First-principles data

[PBEsol] trigonal AlGa2In3P6 (P3m1): atomic volume = 22.7 Å³/atom
[PET-OMAD-S (machine-learned potential)] LiCuTi4S8 (F-43m), +1% uniaxial strain along [111]: atomic volume = 17.5 Å³/atom
[PBE] orthorhombic CoCu5Sn2 (Pmm2), P = 5 GPa: atomic volume = 13.7 Å³/atom
[PET-OMAD-S (machine-learned potential)] HfZrSe4 (R-3m): atomic volume = 21.1 Å³/atom
[PBEsol] tetragonal Fe9Pd2Pt (P4/mmm), +1% (001) biaxial strain: atomic volume = 12.5 Å³/atom
[PBE] monoclinic PbSn (P2/c): atomic volume = 30.8 Å³/atom
[MACE-MPA-0 (machine-learned potential)] trigonal ordered Na0.5Li0.5Sn2O3 (P-3m1): atomic volume = 16.8 Å³/atom
[PBE] rhombohedral ordered PbZr0.5Hf0.5O3 (R3m): atomic volume = 14.9 Å³/atom
[SevenNet-l3i5 (machine-learned potential)] monoclinic ordered PtGe0.25Si0.75 (P21/m), P = 10 GPa: atomic volume = 14.5 Å³/atom
[PBE+D3(BJ)] hexagonal In2O6SiZn (P-6m2): atomic volume = 11.8 Å³/atom
[WC] Cs2SnI6 (Fm-3m), +1% uniaxial strain along [111]: atomic volume = 41.1 Å³/atom; vs expt.: unstrained Cs2SnI6 (Fm-3m): volume 43.67 Å³/atom (293 K, diffraction)
[LDA] trigonal ordered GeS0.8Se1.2 (P-3m1), +1.2% (0001) biaxial strain: atomic volume = 20.4 Å³/atom